At the r2SCAN+rVV10 level, C6H10N8O5 (space group P-1, triclinic) shows a volume of 9 Å3/atom. Experimentally, it has a volume of 8.95 Å³/atom (150 K, diffraction). At the r²SCAN level, Sn4La3Sr2 (space group P21/c, monoclinic) shows a volume of 35 Å3/atom. According to r²SCAN, In2Pd2Ba (space group C2/m, monoclinic) has a volume of 25 Å3/atom. At the r²SCAN level, TaInO4 (space group Cmmm, orthorhombic) shows a volume of 12 Å3/atom. In the lab, TaInO4 (P2/c) shows a volume of 11.98 Å³/atom (diffraction). According to r²SCAN, IrFe4Zr (space group F-43m, cubic) has a volume of 14 Å3/atom. According to r²SCAN, GaTi4MgC2 (space group P-6m2, hexagonal) has a volume of 15 Å3/atom. According to r²SCAN, RuCo8Se8 (space group Fm-3m, cubic) has a volume of 17 Å3/atom. According to r2SCAN+rVV10, MgTlSbS3 (space group P21/m, monoclinic) has a volume of 27 Å3/atom. At the r²SCAN level, HgAgAc (space group P-6m2, hexagonal) shows a volume of 28 Å3/atom. According to r²SCAN, NbTi3 (space group Amm2, orthorhombic) has a volume of 18 Å3/atom. At the r²SCAN level, PbU2S5 (space group P21/c) shows a volume of 23 Å3/atom. At the r²SCAN level, K3NaS2O6 (space group P-3m1, trigonal) shows a volume of 16 Å3/atom. At the r²SCAN level, Tl3Er (space group Pm-3m, cubic) shows a volume of 26 Å3/atom. Measurements on it find a volume of 25.32 Å³/atom (diffraction). According to r2SCAN+rVV10, C22H18N2O4 (space group P-1, triclinic) has a volume of 9 Å3/atom. Experiment gives it a volume of 9.81 Å³/atom (150 K, diffraction). At the r2SCAN+U level, VCrSr2O6 (space group Fm-3m, cubic) shows a volume of 11 Å3/atom. At the r²SCAN level, V2CaRb2O7 (space group P21/c, monoclinic) shows a volume of 17 Å3/atom. According to r²SCAN, CoIr4Ga5 (space group P4/mmm) has a volume of 13 Å3/atom. According to r2SCAN+U, Mn2Sr3O8 (space group R-3m, rhombohedral) has a volume of 14 Å3/atom. At the r²SCAN level, titanite-type CaSi2O5 shows a volume of 10 Å3/atom. Experimentally, it has a volume of 10.00 Å³/atom (diffraction). At the r2SCAN+rVV10 level, AgLaSrTe3 (space group Pnma, orthorhombic) shows a volume of 32 Å3/atom. According to r²SCAN, MgMnPd2 (space group P4/mmm) has a volume of 15 Å3/atom. According to r²SCAN, ReBa2RbN4 (space group Pmn21, orthorhombic) has a volume of 20 Å3/atom. According to r²SCAN, Ni2Mg2La (space group C2/m, monoclinic) has a volume of 20 Å3/atom. According to r²SCAN, Au4AgCa2Si3 (space group P-4m2, tetragonal) has a volume of 20 Å3/atom. At the r2SCAN+rVV10 level, AlInSe2 (space group C2/m, monoclinic) shows a volume of 28 Å3/atom. According to r2SCAN+U, MoMnF6 (space group R-3, rhombohedral) has a volume of 14 Å3/atom. At the r²SCAN level, Au4Ba (space group C2/m, monoclinic) shows a volume of 25 Å3/atom. According to r²SCAN, SnPd2Sr (space group Pnma, orthorhombic) has a volume of 23 Å3/atom. According to r²SCAN, IrRh2O6 (space group Pnnm, orthorhombic) has a volume of 11 Å3/atom. At the r²SCAN level, Li3CmBi2 (space group P-3m1, trigonal) shows a volume of 23 Å3/atom. According to r2SCAN+U+rVV10, CrNaRb2I6 (space group C2/m, monoclinic) has a volume of 39 Å3/atom. According to r²SCAN, AlAuNi2 (space group P4/mmm, tetragonal) has a volume of 13 Å3/atom.